First-principles data

## hexagonal Co2Ge (space group P63/mmc)
HSE06 results
mean atomic volume: 11 Å3/atom

## BiCdPSi (space group I212121), uniaxial strain ε = -1.2% along [010]
HSE06 results
mean atomic volume: 27 Å3/atom

## BLaS3 (space group C2/m)
PET-OMAD-S (machine-learned potential) results
mean atomic volume: 19 Å3/atom

## ZrAgSn (space group P63mc)
PBEsol results
remark: without LO-TO splitting
highest-frequency Γ mode without LO–TO splitting: 196 cm-1

## Al3In3P5Sb (space group P3m1)
HSE03 results
remark: doubtful: the gap is so narrow that the bands may be crossed or inverted
calculated energy band gap: 0.1 eV

## calcium silver tin selenide CaAg2SnSe4 (space group I-4)
PBEsol results
ΔHf: -0.6 eV atom⁻¹

## AsI2O4Pb2Sb (space group Amm2)
r2SCAN results
As–neighbour distance averaged over the 4 closest atoms: 1.967 Å

## Mg3Nb2O8 (space group R-3m)
PET-OMAD-S+D3(BJ) (machine-learned potential) results
elastic tensor component C11: 78.53 GPa
elastic tensor component C12: 219.5 GPa
elastic tensor component C13: 59.56 GPa
elastic tensor component C33: 248.9 GPa
elastic tensor component C44: 73.43 GPa

## gallium aluminum nitride GaAl4N5 (space group I4/m), at 8 GPa
r2SCAN results
volume change: -2.741 %

## Ru2Pt intermetallic (space group I4/mmm)
r2SCAN+SOC results
density of states within about 0.2 eV of the Fermi energy: 0.862 states/eV per atom
Fermi velocity averaged over the Fermi surface: 5.315 10⁵ m/s

## Cd2HgSeTe2 (space group C2)
PET-OMAD-S (machine-learned potential) results
mean atomic volume: 28 Å3/atom

## zirconium tin carbide ZrSn2C3 (space group Imm2)
B3LYP results
calculated energy band gap: 2.4 eV

## Ti6PdAu intermetallic (space group Pm-3)
HSE06 results
density of states within about 0.2 eV of the Fermi energy: 0.624 states/eV per atom

## TiWAl intermetallic (space group I4mm)
PBEsol results
elastic tensor component C13: 120.3 GPa
elastic tensor component C33: 232.0 GPa
elastic tensor component C44: 99.70 GPa
directionally averaged bare plasma frequency: 3.413 eV
intraband plasma energy for polarisation parallel to the basal plane: 3.872 eV
free-carrier plasma energy in the c direction: 2.227 eV

## AlBa2ClO3 (space group P4/nmm)
BEEF-vdW results
electron effective mass: 0.49 mₑ

## Rb3TaSeTe3 (space group R3m), on the lattice of K3TaSeTe3
r2SCAN results
frequency of the lowest Γ-point optical mode (negative values denote imaginary frequencies): 38.29 cm-1
average high-frequency dielectric constant: 4.667
long-wavelength refractive index n∞ averaged over polarisation directions: 2.160

## cobalt germanide Co3Ge (space group I4/mmm)
r2SCAN+rVV10 results
density of states within about 0.2 eV of the Fermi energy: 0.879 states/eV per atom
Fermi velocity averaged over the Fermi surface: 2.747 10⁵ m/s
spin polarization near the Fermi level: -52.34 %
maximum site-projected spin moment: 1.666 Bohr magnetons

## V2CoSi2 (space group Immm)
HSE06 results
remark: without LO-TO splitting
highest-frequency Γ mode without LO–TO splitting: 564 cm-1

## cadmium indium tin arsenide CdIn2SnAs4 (space group I-42m)
HISS+SOC results
electron effective mass: 0.04 mₑ

## Al4As4BSb (space group Imm2), at 6 GPa
PBEsol+D3(BJ) results
calculated energy band gap: 0.8 eV

## Mo (space group Cccm)
r2SCAN results
density of states within about 0.2 eV of the Fermi energy: 1.029 states/eV per atom

## BeCd2Zn2Te5 (space group R3m)
HSE06 results
ΔHf: -0.5 eV atom⁻¹

## aluminum nitride AlN (space group Fm-3m), uniaxial strain ε = -1.6% along [111]
PBEsol results
mean atomic volume: 8 Å3/atom
experiment: unstrained AlN (P63mc): volume = 10.43 Å³/atom (diffraction)

## SrZrO3 (space group Pnma)
PBEsol results
calculated energy band gap: 3.7 eV

## niobium platinum germanide NbPtGe (space group P63mc), with the lattice vectors of ZrPtGe
LDA results
density of states within about 0.2 eV of the Fermi energy: 1.057 states/eV per atom

## LiCaZrAu (space group F-43m)
r2SCAN results
crystallographic density Dx: 6.519 g/cm3
average distance from each atom to its closest neighbor: 3.027 Å
lattice parameter a: 6.990 Å
mean bond length between the Ca site and its 8 nearest neighbours: 3.027 Å

## Al2Zr2Zn intermetallic (space group I4/mmm)
r2SCAN results
crystallographic density Dx: 5.526 g/cm3
average distance from each atom to its closest neighbor: 2.843 Å
lattice parameter a: 3.165 Å
c: 18.10 Å
mean bond length between the Al site and its 12 nearest neighbours: 2.938 Å

## Ti3MoCo2 intermetallic (space group Fmm2)
PBEsol results
K0: 187 GPa

## B2NP (space group P-4m2), -3% (110) biaxial strain
evGW0@r2SCAN results
calculated smallest direct gap: 2.133 eV

## ScAgGa intermetallic (space group P-6m2), uniaxial strain ε = +1.5% along [1-100]
mBEEF results
mean atomic volume: 19 Å3/atom

## MgY2Ag intermetallic (space group P4/mmm)
PET-MAD-S 1.6 (machine-learned potential) results
remark: without LO-TO splitting
highest-frequency Γ mode without LO–TO splitting: 224 cm-1

## half-Heusler LuNiSb (space group F-43m), at 4 GPa
PBEsol results
remark: without LO-TO splitting
highest-frequency Γ mode without LO–TO splitting: 210 cm-1